Q: What does GGA-PBEsol give for Ga4AlN5 (I-4)?
A: The mh* (harmonic average over directions) is 0.429 m_e.

Q: What does PET-OMAD-S (machine-learned potential) give for Al4AsPN2 (P-42m, #111)?
A: The K0 is 116 GPa.

Q: What does SevenNet-0+D3(BJ) (machine-learned potential) give for YLuAl2O6 (P-3m1, #164)?
A: The volume is 11.5 Å³/atom.

Task: estimate the PW91 result for TaNb2CN2 (P-6m2, #187) ((0001) in-plane biaxial strain of +4.5%, no out-of-plane cell relaxation).
Answer: DOS within ~0.2 eV of EF 0.451 states/eV per atom

Q: What does LAK give for Ba4PdO6 (R-3c, #167) ((10-10)-plane biaxial strain: +0.8%) (remark: doubtful)?
A: The electron band mass is 2.46 m_e.

As measured, LiTaO3 (rhombohedral, R3c) has a formation enthalpy of -1416 kJ/mol (powder, 298 K, oxide melt solution calorimetry with thermochemical cycle).
Task: estimate the SevenNet-l3i5+D3(BJ) (machine-learned potential) result for LiTaO3 (P4/mbm).
Answer: enthalpy of formation -2.65 eV/atom

Task: estimate the r²SCAN result for Fe4Co5Ni (P4/mmm, #123) (uniaxially strained by +1.5% along [100]).
Answer: cell length c 14.00 Å, ρ_calc 8.473 g cm⁻³, average distance from each atom to its closest neighbor 2.436 Å, shortest Co–neighbor distance in the first coordination shell 2.418 Å, maximum distance from Co to its first-shell neighbors 2.871 Å and mean transverse normal strain -0.500 %

Q: What does LDA give for ReTe2 (P-3m1, #164)?
A: The volume is 24.0 Å³/atom.